formula	space group	case	theory	result	experiment
Ga₇Te₁₀	R32, No. 155	-	r²SCAN	volume 33 Å³/atom	volume 31.10 Å³/atom (diffraction)
Sr2GeO4	Pna21	interstitial Ga	the study of a defect (r2SCAN, against HSE06's band edges)	defect's formation energy in mid-gap, under the growth that favours it 2.38 eV; interstitial's formation energy in mid-gap, from its element 2.14 eV	-
Lu2ZrO5	Cmcm	-	HSE06	net moment 0.0 μB/atom	-
Co23B6	Fm-3m	-	r²SCAN	volume 10 Å³/atom	volume 9.87 Å³/atom (diffraction)